Within PBE0@PBE, PbSn2O3 in P4/nmm, No. 129 (ε_[001] = -0.75%, uniaxial) is found to have a calculated band gap of 1.45 eV.
Within DFT (LDA), MgSc7 in P-6m2, No. 187 is found to have a calculated band gap of 0.00 eV.
Within DFT-HSE06, Na2OsSe4 in P-62m, No. 189 is found to have a calculated band gap of 0.00 eV.
Zn2SnGeO6 in R3, No. 146 (biaxially strained by -1.2% in the (0001) plane) was studied in optB88-vdW, where its calculated band gap equals 1.56 eV.
VPtSe4 in C2/m, No. 12 (biaxially strained by -2.4% in the (100) plane) was studied in PBE+D3(BJ), where its calculated band gap equals 0.00 eV.
NiCu2AuSn2 in I4mm, No. 107 was studied in WC, where its calculated band gap equals 0.00 eV.
An atomically thin sheet of GeTaVS6 was studied in DFT-HSE06, where its calculated band gap equals 0.42 eV.
Cd3Y2In3 in P-6m2, No. 187 was studied in DFT-PBE, where its calculated band gap equals 0.00 eV.
Within DFT-HSE06, Mg2AsCl in R3m, No. 160 is found to have a calculated band gap of 0.65 eV.
Within DFT-PBEsol, SnS2 in Fd-3m (+2% uniaxial strain along [110]) is found to have a calculated band gap of 0.97 eV. When unstrained SnS2 (CdI2 type, berndtite, P-3m1) is measured, the band gap is 2.2 eV.
Within LAK, BaSrZr2O6 in Pmm2, No. 25 (biaxially strained by +0.75% in the (001) plane) is found to have a calculated band gap of 3.88 eV.
Mo10Ge3Si3 in Fmm2 was studied in revTPSS, where its calculated band gap equals 0.00 eV.
PtNiGeSi in P21/m, No. 11 (biaxially strained by -2.25% in the (100) plane) was studied in DFT-PBEsol, where its calculated band gap equals 0.00 eV.
Within DFT-PBEsol, Sn3Ge3N8 in R-3m is found to have a calculated band gap of 0.90 eV.
ordered Mg0.25Zn0.75O in P3m1, No. 156 (biaxially strained by -1.2% in the (0001) plane) was studied in PBE0+D3(BJ), where its calculated band gap equals 3.54 eV. In the lab, Mg0.25Zn0.75O (alloy, wurtzite, P63mc) shows a band gap of 3.8 eV (film, 300 K, optical absorption).
Within B3LYP, hexagonal delafossite ScCuO2 (biaxially strained by -1.2% in the (10-10) plane) is found to have a calculated band gap of 4.03 eV. As measured, unstrained ScCuO2 (3-layer polytype, R-3m) has an optical gap of 3.88 eV (powder, UV-vis absorption spectra).
K3NaW2O6 in P-3, No. 147 was studied in DFT-PBE, where its calculated band gap equals 2.08 eV.
Within DFT-PBEsol, Ga2InAlP4 in P3m1 (P3m1 order with 30% unlike pairs) is found to have a calculated band gap of 0.92 eV.
Within LAK, B3ScAl2N6 in P31m, No. 157 is found to have a calculated band gap of 4.20 eV.
Within HSE06@PBE, In6PtGe2O9 in Fm-3m, No. 225 (biaxially strained by +1% in the (001) plane) is found to have a calculated band gap of 2.19 eV.
NaNbO3 in R3m, No. 160 was studied in GW (G0W0 from PBE), where its calculated band gap equals 3.86 eV. Experimentally, NaNbO3 (Pbcm) has a band gap of 3.48 eV.
Within GW (G0W0 from LDA), rock-salt TlBr in Fm-3m (+1.2% uniaxial strain along [001]) is found to have a calculated band gap of 3.17 eV. Experiment gives unstrained TlBr (cubic, Pm-3m) a band gap of 2.64 eV (4.2 K).
Within HSE06@PBE, CsPbBr3 in Amm2, No. 38 (ε_[010] = -1.2%, uniaxial) is found to have a calculated band gap of 2.28 eV.
Within PBE+D3(BJ), InGa7Te3Se5 in P3m1 is found to have a calculated band gap of 0.27 eV.